Crystal  Space group  System  Method  Remark  Highest-frequency Γ mode without LO–TO splitting [cm^-1]  lab value
PbSn  R-3m  biaxially strained by +1.5% in the (10-10) plane  LDA  without LO-TO splitting  92  -
Sr3HfSn2O9  P4/mmm  -  CHGNet 0.3.0 (machine-learned potential)  without LO-TO splitting  755  -
ZrRu3C  Pm-3m  pressurized to 4 GPa  PBE+rVV10L  without LO-TO splitting  545  -
Mo3Fe3Ga2C2  P-4m2  -  MACE-MPA-0 (machine-learned potential)  without LO-TO splitting  646  -
zinc-blende AlP  -  biaxially strained by +2.4% in the (110) plane  LDA  without LO-TO splitting  426  unstrained AlP (zincblende, F-43m): zone-centre TO phonon 54.62 meV (300 K)
wurtzite GaN  -  +2.4% axial strain along [1-100] at fixed cross-section  Stillinger-Weber (force field)  without LO-TO splitting  850  unstrained GaN (P63mc): highest zone-centre phonon 692 cm⁻¹ (300 K, inelastic x-ray scattering)
ordered TiSe1.5S1.5  -  2D form  MACE-MPA-0 (machine-learned potential)  doubtful; without LO-TO splitting  497  -
TaW2MoS8  P-6m2  -  GFN1-xTB (tight binding)  without LO-TO splitting  443  -
hcp Ag  P63/mmc  -1% uniaxial strain along [0001]  PET-OMAD-S (machine-learned potential)  without LO-TO splitting  171  -
BaAl2ZrO6  R32  -  PBEsol  without LO-TO splitting  750  -
TiO2  P3221  (0001) plane strained biaxially by +1.6%, remaining dimensions unchanged  Buckingham (force field)  without LO-TO splitting  876  unstrained TiO2 (rutile, P42/mnm): highest zone-centre phonon 826 cm⁻¹ (Raman-active B2g mode)
CdCuO2  P4/mmm  -  PBE  without LO-TO splitting  571  -
ScAl5N6  R3  -  SevenNet-l3i5 (machine-learned potential)  without LO-TO splitting  751  -
alpha-quartz SiO2  -  -  r²SCAN  without LO-TO splitting  1164  highest zone-centre phonon 1157 cm⁻¹ (1.5 K, infrared reflectivity fit)
MnCoS2  R-3m  -  PET-OMat-S (machine-learned potential)  without LO-TO splitting  287  -
AlN  Fm-3m  +2% axial strain along [111] at fixed cross-section  PBEsol  without LO-TO splitting  442  AlN (F-43m): highest zone-centre phonon 646 cm⁻¹ (film, infrared spectroscopic ellipsometry)
tetragonal MoSi2  -  -  PBE  without LO-TO splitting  424  highest zone-centre phonon 440 cm⁻¹ (Raman scattering)
NiAg  P-6m2  -  PET-OMat-S (machine-learned potential)  without LO-TO splitting  228  -
LuPb2SbO6  P4/mmm  -  CHGNet 0.3.0 (machine-learned potential)  without LO-TO splitting  734  -
ordered In0.5Ga0.5Sb  P3m1  biaxially strained by -2% in the (0001) plane  PBEsol  without LO-TO splitting  213  -
wurtzite MgTe  -  pressurized to 1.5 GPa  PBE  without LO-TO splitting  267  -
MoFeNi  P3m1  -  EAM (force field)  without LO-TO splitting  223  -
tetragonal CsO2  -  (001) plane strained biaxially by -3.6%, remaining dimensions unchanged  PBEsol  without LO-TO splitting  1189  unstrained CsO2 (I4/mmm): highest zone-centre phonon 1136 cm⁻¹ (single crystal, Raman)
ThGa2  I41/amd  -  r²SCAN  without LO-TO splitting  264  -